r2SCAN+U run on MgNi₂O₄ in No. 51 finished: bulk elastic modulus = 152 GPa
r2SCAN+rVV10 run on SrGa₄Se₇ in No. 31 finished: atomic volume = 26.0 Å³/atom
r2SCAN+rVV10 run on NiRhAs(211) surface in No. 129, without spin polarization finished: electron work function = 4.90 eV
DD-RSH-CAM with spin-orbit coupling run on Mg₁₆Ge₁₀Si₆AsN₃₁ in No. 1 finished: calculated VBM–CBM gap = 4.21 eV
the study of doping limits (r2SCAN, against HSE06's band edges) run on Sr2Bi2O5 in Pnma finished: p-type Fermi level limit above E_v = 0.50 eV, n-type doping limit below the CBM = 0.17 eV
r2SCAN run on LaPaSe2 in R-3m finished: mass density = 8.34 g/cc, decomposition energy (negative if stable) = 36 meV per atom, atomization energy per atom = 5.61 eV/atom, electronic density of states at the Fermi level N(E_F) = 0.73 per eV per atom
r2SCAN run on Hf₃Pd₄As₄ in No. 6 finished: heat of formation = -0.85 eV/atom
r2SCAN run on TaMoC2 in P4/mmm finished: magnetic moment = 0.00 Bohr magnetons per atom
r2SCAN run on AuHf₂(PO₄)₃ in No. 5 finished: heat of formation = -2.70 eV/atom
r2SCAN run on VSiO(PO₄)₂ in No. 2 finished: atomic volume = 13.9 Å³/atom; vs measured: VSiO(PO4)2 (P4/ncc): volume 12.02 Å³/atom (diffraction)
HSE06 run on ilmenite-type silver bismuthate finished: magnetic moment = 0.00 Bohr magnetons per atom
r2SCAN+rVV10 run on MgZnBeTe₃ in No. 9 finished: calculated VBM–CBM gap = 2.51 eV